crystal	space group	case	method	remark	result	observed
SbBN2	P-3m1	C substituting for N (next to 3 B), 1 in 16	HSE06@PBE	doubtful	calculated widest gap near the Fermi level 1.420 eV	-
In<sub>3</sub>P<sub>2</sub>As	#8	-	HSE06	-	calculated widest gap near the Fermi level 0.923 eV; calculated gap between filled and empty levels 0.923 eV	-
rhombohedral perovskite BiAlO<sub>3</sub>	-	Hg<sub>Al</sub> defect, 1-in-8 replacement	PBE0@PBE	-	calculated widest gap near the Fermi level 2.628 eV; calculated gap between filled and empty levels 1.597 eV; net spin moment of the cell 1 μB; largest spin moment on one atom 0.121 μB	-
La<sub>2</sub>YLuO<sub>6</sub>	#156	neutral V<sub>O</sub> defect (next to 3 La and 1 Y), supercell size: 30 atoms	HSE06@PBE	-	calculated widest gap near the Fermi level 4.133 eV; calculated gap between filled and empty levels 1.323 eV	-
HgZnSSe	#160	-	r2SCANh+D4	-	calculated widest gap near the Fermi level 0.792 eV; calculated gap between filled and empty levels 0.792 eV	-
LiInO<sub>2</sub>	#129	at a (001) biaxial strain of +1.5%, indices referred to the ordered structure's axes	rVV10	-	calculated widest gap near the Fermi level 1.252 eV; calculated gap between filled and empty levels 1.252 eV	LiInO2 (I41/amd): optical gap = 4.0 eV (from a Tauc plot, at an unstated temperature, by diffuse reflectance, on a powder)
CaLa<sub>2</sub>S<sub>4</sub>	#122	-	r2SCAN	-	calculated widest gap near the Fermi level 2.552 eV; calculated gap between filled and empty levels 2.552 eV	CaLa2S4 (Th3P4 type, I-43d): band gap = 2.7 eV (powder)
HfZr<sub>2</sub>Se<sub>6</sub>	-	As<sub>Se</sub> defect in a sheet, 1-in-24 replacement	PBEsol	-	calculated widest gap near the Fermi level 0.217 eV; calculated gap between filled and empty levels 0.000 eV	-
Li<sub>2</sub>TaNbO<sub>6</sub>	#146	-	RPBE	-	calculated widest gap near the Fermi level 3.385 eV; calculated gap between filled and empty levels 3.385 eV	-
Li<sub>5</sub>CuNb<sub>2</sub>S<sub>8</sub>	#115	two solute atoms far from each other	HSE06	-	calculated widest gap near the Fermi level 3.146 eV; calculated gap between filled and empty levels 3.146 eV	-
SiGe<sub>5</sub>N<sub>8</sub>	#6	-	HSE06@PBE	-	calculated widest gap near the Fermi level 3.851 eV; calculated gap between filled and empty levels 3.851 eV	-
GeSb2Se2Te2	-	I substituting for Te (3-fold site) in a sheet, 1 in 8	PBEsol	doubtful: the moment doesn't fit the electron count, so bands are partly filled on this k-mesh	calculated widest gap near the Fermi level 0.221 eV; calculated gap between filled and empty levels 0.000 eV	-